First-principles data

- YSc2O4 in Cmcm: r2SCAN+rVV10 V/N 12 Å^3/atom
- ordered Mg0.2Cd0.8Te in I-4m2: r2SCAN ρ 5.28 g/cm³, decomposition energy (negative if stable) 1 meV atom⁻¹, cohesion energy 2.40 eV atom⁻¹
- BiAsTeSe2 in R3m: vdW-DF3-opt2 ρ 6.88 g/cm³, decomposition energy (negative if stable) 4 meV atom⁻¹
- Ti2SnO6 in P42/mnm: derived from HSE06, and from the study of doping limits (r2SCAN, against HSE06's band edges) doping-limit window width 2.03 eV
- ScGaO3 in P63cm: HSE06 theoretical direct gap Eg^dir 5.11 eV, theoretical Eg^SOC 4.99 eV
- Dy5Tl3 in P63/mcm: r2SCAN (remark: 4f moments left out) magnetization M 0.0 μB per atom
- MoAs2 in C2/m, NSP calculation: r2SCAN+rVV10 ρ 8.10 g/cm³, cohesion energy 4.34 eV atom⁻¹, density of states at the Fermi energy 0.306 per eV per atom
- Sr2PdO3 in Immm: HSE06 with spin-orbit coupling where it matters, over all directions conduction-band effective mass 0.51 mₑ
- La4O4SeS2(101) surface in Amm2: r2SCAN γ_surf 0.7 J m-2
- half-Heusler LiMgAs: HSE06 theoretical direct gap Eg^dir 2.27 eV, theoretical Eg^SOC 2.07 eV
- Ho2HgO4 in C2/m: r2SCAN V/N 15 Å^3/atom [experimental value: volume = 14.80 Å³/atom (diffraction)]
- Nd2PtO4 in Cmce: r2SCAN (remark: 4f moments left out) magnetization M 0.0 μB per atom
- CaSmAlO4 in I4mm: HSE06 V/N 11 Å^3/atom
- Mg32C15Sb in Im-3m: r2SCANh V/N 14 Å^3/atom
- Ba4Mg in C2/m: r2SCAN ΔEf 0.0 eV atom⁻¹
- Tm4HfN5(001) surface in I4/m: r2SCAN γ_surf 1.3 J m-2
- double perovskite Ba2CaTeO6: HSE06 theoretical direct gap Eg^dir 5.35 eV, ρ 6.03 g/cm³, decomposition energy (negative if stable) -76 meV atom⁻¹ [experimental value: density = 6.04 g/cm³ (perovskite-type, X-ray density)]
- 6H-SiC, Bi replacing C (BiC): the study of a defect in HSE06 (with r2SCAN's lattice and size correction) HSE06 donor ionization energy 0.21 eV, distance of the deepest charge transition level from the closer band edge, calculated with HSE06 0.21 eV
- Si2BP in I-42d: G₀W₀@r2SCAN theoretical spin-orbit-corrected G0W0 minimum direct gap 1.07 eV, theoretical energy difference between the lowest direct and fundamental quasiparticle gaps (G₀W₀ including spin–orbit coupling) 0.00 eV
- 4H-SnS2 in P63mc, neutral S-site vacancy (VS): r2SCAN total magnetic moment difference (cell with one vacancy minus perfect cell) 0.00 μ_B
- FeNbTe3 in P21/m: r2SCAN+rVV10 magnetization M 0.0 μB per atom
- VCo4Ga3 in I4/mmm: r2SCAN bulk elastic modulus 187 GPa
- MgGeO3 in R3c: HSE06 theoretical band gap 4.6 eV [experimental value: MgGeO3 (Pbca): optical gap = 5.68 eV (polycrystal, 295 K, diffuse reflectance)]
- güggenite (Cu2MgO3), (001) surface: r2SCAN ionization potential (IP) 3.7 eV